| crystal | space group | system | experiment | method | remark | result |
|---|---|---|---|---|---|---|
| Al4 Cu1 Pt1 | I422, No. 97 | - | - | rSCAN | doubtful: it includes the strain energy of another functional's geometry | formation energy -0.5 eV atom⁻¹ |
| K2Mg2SbP | Imma | - | - | LDA | - | atomic volume 27 Å³ per atom |
| dolomite (CaMgC2O6) | - | biaxially strained by -3% in the (0001) plane | - | HSE06@PBE | - | calculated energy gap 7.2 eV |
| WIr2Cu | P4/mmm | - | - | PET-MAD-S 1.6 (machine-learned potential) | - | bulk modulus B 242 GPa |
| cubic titanium monocarbide | - | - | volume 10.13 Å³/atom (diffraction) | r²SCAN | - | atomic volume 10 Å³ per atom |
| cubic lithium antimonide | - | biaxially strained by -1.6% in the (001) plane | unstrained Li3Sb (Fm-3m): volume 17.64 Å³/atom (diffraction) | r²SCAN | - | atomic volume 17 Å³ per atom |
| MAX-phase Ta2GaC | - | - | - | GGA-PBEsol | - | resistivity ρ at 300 K 18 μΩ cm |
| Ga | Cmce | +0.5% uniaxial strain along [100] | - | revPBE+D3(BJ) | - | density of states within about 0.2 eV of the Fermi energy 0.212 states/eV per atom; average v_F 7.990 10⁵ m/s; E(ε) − E(0) 0.042 meV per atom; σ_uniaxial (tensile > 0) 0.187 GPa |
| C1 N2 Nb1 Zr2 | I4mm, No. 107 | - | - | SevenNet-l3i5 (machine-learned potential) | - | atomic volume 12 Å³ per atom |
| B3 beryllium sulphide | - | ε_[111] = +0.8%, uniaxial | - | HSE | - | calculated smallest direct gap 6.804 eV |
| ZrTi2C3 | I4/mmm | - | - | GGA-PBE | - | density of states within about 0.2 eV of the Fermi energy 0.139 states/eV per atom |
| delta′-NbN | P63/mmc | -2.4% biaxial strain in the (0001) plane | - | GGA-PBEsol | - | ρλ figure of merit for basal-plane transport 26.75 10⁻¹⁶ Ω m²; ρ_0 × λ (∥ c) 18.71 10⁻¹⁶ Ω m²; E(ε) − E(0) 29.68 meV per atom; average in-plane stress (σ_xx + σ_yy)/2 (tensile > 0) -19.69 GPa |
| Hf1 Zr3 | Pm-3m, No. 221 | - | - | revPBE | - | formation energy 0.0 eV atom⁻¹ |
| cubic lithium bismuthide | - | - | density 5.03 g/cm³ (cubic, X-ray), a = 6.708 Å (powder, X-ray diffraction) | r²SCAN | - | mass density 5.116 g/cm^3; average nearest-neighbor distance 2.893 angstrom; lattice parameter along the a axis 6.682 angstrom; ⟨d⟩ from the Bi site to its 8 NNs 2.893 angstrom |
| Cd1 Te2 Zn1 | P-4m2, No. 115 | - | - | LDA | - | formation energy -0.4 eV atom⁻¹ |
| Ba1 Mg2 Si2 | I4/mmm, No. 139 | - | - | PET-OMAD-S (machine-learned potential) | - | bulk modulus B 48 GPa |